Simulation summary

Crystal & Symmetry & System & Functional & Remark & Result & measured \\
\hline
NbZn2 & P6/mmm, #191 & - & DFT-r2SCAN & - & phonon-limited in-plane resistivity ρab at 300 K 65.22 μΩ cm; phonon resistivity ρph parallel to c at T = 300 K 17.07 μΩ cm; e-ph coupling constant 0.271; electronic mean free path at T = 300 K 8.419 nm & - \\
Nb4Au & C2/m, #12 & - & DFT-HSE06 & - & formation energy per atom -0.04 eV atom⁻¹ & - \\
CdZn2SSe2 & Cm, #8 & - & r2SCAN+D3(BJ)-ATM & - & mean atomic volume 23.2 Å³/atom & - \\
BaVN3 & Cmcm & at 4 GPa & DFT-r2SCAN & - & DOS near EF (about ±0.2 eV) 0.149 states/eV per atom & - \\
Zr2O & P-3m1, #164 & - & DFT-r2SCAN & - & lowest optical phonon frequency at Γ (imaginary shown as negative) 114.4 cm^-1 & - \\
Ge5SnN8 & R-3m, #166 & - & DFT-r2SCAN & - & mean atomic volume 10.5 Å³/atom & - \\
YRhInAl4 & P4/mmm, #123 & - & DFT-PBEsol & - & DOS near EF (about ±0.2 eV) 0.257 states/eV per atom; Hill-averaged shear modulus GH 60.82 GPa; E_VRH 151.2 GPa; elastic stiffness c11 193.9 GPa; elastic stiffness c12 49.83 GPa; elastic stiffness c13 51.59 GPa & - \\
B2Al2N3As & Pmm2, #25 & - & DFT-HSE06 & - & lowest optical phonon frequency at Γ (imaginary shown as negative) -172.0 cm^-1 & - \\
LiNbO2 & P63/mmc & - & DFT-PBEsol & - & mean atomic volume 9.4 Å³/atom & volume = 9.66 Å³/atom (diffraction) \\
Hf4InB2P & P-6m2, #187 & - & BEEF-vdW & - & mean atomic volume 17.7 Å³/atom & - \\
Ga3AlN2Sb2 & Cm, #8 & - & DFT-r2SCAN & - & crystal density 5.234 g cm⁻³; mean nearest-neighbour distance 2.075 Å; a-axis lattice constant 16.00 Å; b lattice parameter 3.117 Å; c 6.640 Å; β (conventional cell) 103.5 degrees & - \\
Zr2AgAl & P4/mmm, #123 & - & DFT-HSE06 & - & mean atomic volume 19.4 Å³/atom & - \\
RbLiTiF6 & P312, #149 & - & DFT-r2SCAN & - & theoretical energy gap 5.61 eV & - \\
Co2AlSi & Fm-3m, #225 & (110) biaxial strain, ε∥ = +1.6%, ε⊥ = 0 & DFT-r2SCAN & - & mean nearest-neighbour distance 2.423 Å; shortest Co–X distance (X in the first shell) 2.422 Å; longest center-to-vertex distance in the Co coordination polyhedron 2.453 Å & - \\
Ti4N2AsSb & P-6m2, #187 & - & HSE03 & - & DOS near EF (about ±0.2 eV) 0.382 states/eV per atom & - \\
Ti6IrBi & Pm-3, #200 & (001) biaxial strain, ε = +0.5% & PET-OMat-S (machine-learned potential) & - & lowest optical phonon frequency at Γ (imaginary shown as negative) 96.09 cm^-1 & - \\
V4InGeN2 & P-6m2, #187 & - & MS-B86bl & doubtful: it includes the strain energy of another functional's geometry & formation energy per atom -0.62 eV atom⁻¹ & - \\
TiSe2 & P21/m & - & DFT-r2SCAN & - & mean atomic volume 23.5 Å³/atom & TiSe2 (P-3m1): volume = 21.80 Å³/atom (diffraction) \\
aluminum thiophosphate & I-4, #82 & (001) biaxial strain, ε = +0.5% & DFT-r2SCAN & - & mean atomic volume 22.8 Å³/atom & unstrained AlPS4 (P222): volume = 23.99 Å³/atom (diffraction) \\
Zn4S3Te & R3m & - & DFT-HSE06 & - & theoretical energy gap 1.16 eV & - \\
Sc2AlSiGe & Imm2, #44 & - & DFT-PBEsol & - & lowest optical phonon frequency at Γ (imaginary shown as negative) 126.3 cm^-1 & - \\
SrTe3 & P4/mbm, #127 & - & DFT-PBEsol & doubtful & average ε∞ 21.55; polarization-averaged long-wavelength refractive index 4.643 & - \\
SbNO & P32, #145 & - & DFT-r2SCAN & - & crystal density 4.999 g cm⁻³; mean nearest-neighbour distance 1.927 Å; a-axis lattice constant 5.308 Å; c 6.200 Å; mean distance between the antimony site and the 4 closest atoms 1.935 Å & - \\
InAl2NP2 & I-4m2, #119 & - & PET-OMAD-S (machine-learned potential) & - & elastic stiffness c11 167.6 GPa; elastic stiffness c12 63.10 GPa; elastic stiffness c13 81.79 GPa; elastic stiffness c33 100.1 GPa; elastic stiffness c44 -68.15 GPa & - \\